InGaN2 in P-4m2 was studied in PET-OMAD-S (machine-learned potential), where its frequency of the lowest Γ-point optical mode (negative values denote imaginary frequencies) equals 139.9 cm-1. Within PBEsol, TaSiCSn in Cm, monoclinic (at 0.5 gigapascals) is found to have a cell parameter a of 24.24 angstrom, a cell parameter along the b axis of 3.080 angstrom, a length of lattice vector c of 5.394 angstrom, a crystallographic density D$_{x}$ of 8.568 g/cm3, a mean nearest-neighbor separation of 2.159 angstrom and a first-shell ⟨d⟩ at the Ta site of 2.865 angstrom. LiAg in Cmcm was studied in PW91, where its D(E) averaged from about 0.2 eV below to about 0.2 eV above E$_{F}$ equals 0.276 states/eV per atom and its mean magnitude of the group velocity on the Fermi surface equals 9.518 10⁵ m/s. Within PET-MAD-S 1.6+D3(BJ) (machine-learned potential), ScAlO3 in R3 (-1.5% biaxial strain in the (0001) plane, other dimensions held) is found to have an energy relative to the unstrained structure of 7.894 meV per atom and an average in-plane stress (tensile positive) of -8.781 GPa. nickel orthotellurate in R3, rhombohedral was studied in mBJ, where its largest atomic spin magnetic moment equals 1.787 μ_B. In the lab, Ni3TeO6 (R3) shows an ordered moment of 1.93 μB (for Ni, 1.5 K, neutron powder diffraction). ZrTi$_{7}$Si$_{8}$ in Pmmm, orthorhombic was studied in PBEsol, where its volume per atom equals 14.6 A^3/atom. Within PBEsol, IrRh2Co9 in P-62m (+0.75% biaxial strain in the (0001) plane) is found to have a computed energy gap of 0.00 eV. Within r2SCAN, B2 ruthenium aluminide is found to have a volume per atom of 13.3 A^3/atom. As measured, it has a volume of 13.39 Å³/atom (diffraction). SrPb$_{2}$Zr$_{3}$O$_{9}$ in Amm2, orthorhombic was studied in mBJ (remark: doubtful), where its harmonic average of the effective mass of holes over crystal directions equals 1.964 m_0. Within PBE, CuIrAl in Pmmm, orthorhombic is found to have a frequency of the lowest Γ-point optical mode (negative values denote imaginary frequencies) of 85.66 cm-1. Within PBEsol, Pd$_{5}$Ge$_{2}$Si$_{3}$ in C2/m, monoclinic (at 2 gigapascals) is found to have a computed energy gap of 0.00 eV. ScInN$_{2}$ in P4/mmm, tetragonal (-0.5% uniaxial deformation along [001]) was studied in PET-MAD-S 1.6 (machine-learned potential) (remark: without LO-TO splitting), where its top zone-centre optical mode equals 528 cm-1. 4H-germanium (+1% isotropic strain within the (0001) plane) was studied in GFN1-xTB (tight binding) (remark: without LO-TO splitting), where its top zone-centre optical mode equals 217 cm-1. As measured, unstrained Ge (diamond, Fd-3m) has a highest zone-centre phonon of 300.7 cm⁻¹ (single crystal, 298 K, Raman scattering). Ni2GeSi in Pmm2 (+0.8% uniaxial strain along [001]) was studied in PBEsol, where its computed energy gap equals 0.00 eV. Within PBEsol, Sn$_{5}$Ge$_{3}$C$_{2}$ in Cm, monoclinic is found to have an enthalpy of formation of 0.55 eV atom⁻¹. Hg$_{5}$SSe$_{4}$ in R3m, rhombohedral (+2% uniaxial deformation along [0001]) was studied in PET-MAD-S 1.6 (machine-learned potential), where its volume per atom equals 29.2 A^3/atom.